Simulation summary

Calculations on Pb2Sn2STe3 (Pmmm) with PBEsol yield a mean atomic volume of 30.4 Å^3/atom.

Calculations on AlGeTaO6 (P42nm) (+3% uniaxial strain along [001]) with PBEsol yield an electron effective mass of 0.69 m_0.

With HSE06, we obtain for chalcopyrite-type zinc silicon diphosphide a calculated band gap of 2.01 eV. When it is measured, the band gap is 2.07 eV (chalcopyrite, 298 K, pseudodirect, possibly indirect).

Calculations on rhombohedral Cd6S5Te (R3) (uniaxial [1-100] strain of +0.5%) with PET-OMat-S+D3(BJ) (machine-learned potential) yield a mean atomic volume of 26.6 Å^3/atom.

Calculations on tetragonal CuLa2Pd (P4/mmm) with LDA yield an electronic DOS in a window of about ±0.2 eV centered on the Fermi energy of 1.026 states/eV per atom and a mean Fermi velocity ⟨v_F⟩ of 3.834 10⁵ m/s.

Calculations on LuScNb2Si2 (Pmma) with PBEsol yield a calculated band gap of 0.00 eV.

Calculations on orthorhombic Co2CrMnZr2 (Cmcm) (biaxially strained by -1.5% in the (100) plane) with HSEsol yield an electronic DOS in a window of about ±0.4 eV centered on the Fermi energy of 0.513 states/eV per atom, a spin polarization near the Fermi level of -17.64 % and a maximum local spin moment of 2.973 Bohr magnetons.

Calculations on rhombohedral Co2CrGaO6 (R3) (biaxially strained by -1.6% in the (0001) plane) with PBEsol yield a net magnetic moment μ of 0.30 μB per atom.

Calculations on tetragonal ordered HgSn0.5Ge0.5P2 (I-4) with r²SCAN yield a modulus of rigidity (Hill average) of 36.35 GPa, a VRH Young's modulus of 92.96 GPa, a single-crystal elastic constant C11 of 102.2 GPa, a single-crystal elastic constant C12 of 52.71 GPa and a single-crystal elastic constant C13 of 55.23 GPa.

With PBEsol, we obtain for rhombohedral LaNaO6Zr2 (R3) a mean atomic volume of 13.4 Å^3/atom.

Calculations on tetragonal Ge2LaMnPd (I-4m2) (120° spin spiral) with WC yield a net magnetic moment μ of 0.00 μB per atom.

With r²SCAN, we obtain for orthorhombic Al12IrRh3 (Imm2) (shear strain of +3.6% between the [100] and [001] directions) an average nearest-neighbor distance of 2.495 Å, a minimum distance from Rh to its nearest neighbors of 2.435 Å and a longest Rh bond length in the first coordination shell of 2.870 Å.

Calculations on tetragonal P4SSc5 (I4/mmm) (pressure: 6 GPa) with HSE06 yield a calculated band gap of 0.00 eV.

Calculations on rutile tin(IV) oxide with WC yield a modulus of rigidity (Hill average) of 75.91 GPa, a VRH Young's modulus of 199.4 GPa, a single-crystal elastic constant C11 of 203.8 GPa, a single-crystal elastic constant C12 of 158.9 GPa and a single-crystal elastic constant C13 of 135.0 GPa. When it is measured, the shear modulus is 101.8 GPa (single crystal, average of measured elastic constants), the Young's modulus is 263 GPa (298 K), the C11 is 261.7 GPa (cassiterite (rutile structure), 298 K), the C12 is 177 GPa (single crystal, ultrasonic pulse superposition) and the C13 is 155.5 GPa (single crystal).

Calculations on triclinic ordered Ag2Si0.5Ge0.5S3 (P1) (uniaxial [100] strain of -2%) with r²SCAN yield an electron effective mass of 0.21 m_0.

With PET-MAD-S 1.6 (machine-learned potential), we obtain for trigonal As2Cu2MgSr (P-3m1) a single-crystal elastic constant C44 of 26.48 GPa, a Poisson's ratio from the Hill-averaged bulk and shear moduli of 0.282, a longitudinal wave speed c_L in a polycrystal of 4.217 km s⁻¹, a transverse acoustic velocity v_T in polycrystalline form of 2.323 km s⁻¹ and a Debye temperature (elastic) of 288.4 K.

Calculations on rhombohedral CoOsZr2 (R-3m) (biaxially strained by -1.5% in the (110) plane) with PBEsol (remark: not the ground state) yield a net magnetic moment μ of 0.00 μB per atom.

With r²SCAN+D3(BJ), we obtain for monoclinic C4H4I2HgN2 (C2/c) a ΔH_f of -0.08 eV per atom.

With rev-vdW-DF2, we obtain for trigonal MoNbPtS6 (P3m1) a ΔH_f of -0.77 eV per atom.

With PBEsol+DMFT, we obtain for orthorhombic CoNi4PtW6 (Amm2) a largest local d moment surviving at long times in the paramagnet of 0.229 Bohr magnetons, a largest instantaneous d-shell magnetic moment of 1.478 Bohr magnetons and a quasiparticle mass enhancement 1/Z of 1.212.

Calculations on hexagonal La3Mg3PdPt2 (P-62m) (biaxially strained by +1% in the (0001) plane, cell otherwise fixed) with PBEsol yield a calculated band gap of 0.00 eV.

With r²SCAN, we obtain for rhombohedral La2NiO6V (R-3) (remark: not the ground state) a mean atomic volume of 11.8 Å^3/atom.

With PBEsol+DMFT, we obtain for tetragonal MnNi4Pd2Pt (P4/mmm) a calculated band gap of 0.00 eV.

With HSE06, we obtain for rhombohedral Be2Cd3Se4Te (R3m) (uniaxial [0001] strain of +2%) a mean atomic volume of 25.4 Å^3/atom.